First-principles data

[r²SCAN+rVV10] orthorhombic CuMg2AlSe4 (Pmn21): bulk modulus K = 60 GPa
[r²SCAN+rVV10] orthorhombic K2Cu5Te5 (Cmcm): bulk modulus K = 31 GPa
[r²SCAN] orthorhombic Y4ZnS2 (Cmcm): bulk modulus K = 75 GPa
[r²SCAN+rVV10] defect chalcopyrite zinc gallium selenide (I-4): bulk modulus K = 48 GPa [lab value: ZnGa2Se4 (defect stannite, I-42m): bulk modulus 47 GPa (powder, 300 K, high-pressure X-ray diffraction)]
[r²SCAN+U] orthorhombic MgMn2Ga2O8 (Imm2): bulk modulus K = 146 GPa
[r²SCAN] tetragonal YbNi4P2 (P42/mnm): bulk modulus K = 175 GPa
[r²SCAN] full-Heusler Co2TiGa: bulk modulus K = 176 GPa
[r²SCAN] rhombohedral Sc7NCl12 (R-3): bulk modulus K = 34 GPa
[r²SCAN] hexagonal TbRhIn (P-62m): bulk modulus K = 107 GPa
[r²SCAN] monoclinic CaFeF5 (P21/c): bulk modulus K = 56 GPa
[r²SCAN] orthorhombic Ca3Pr3Si4 (Amm2): bulk modulus K = 57 GPa
[r²SCAN] tetragonal Cd3MnTe4 (I-42m): bulk modulus K = 40 GPa
[r²SCAN+rVV10] Mg2Cd3TeS4 (I-4m2): bulk modulus K = 57 GPa
[r²SCAN] tetragonal Cu5GaP (P4/mmm): bulk modulus K = 138 GPa
[r²SCAN] tetragonal ZrPd2Cu (I4/mmm): bulk modulus K = 172 GPa
[r²SCAN] tetragonal Ta5Mo (P4/mmm): bulk modulus K = 213 GPa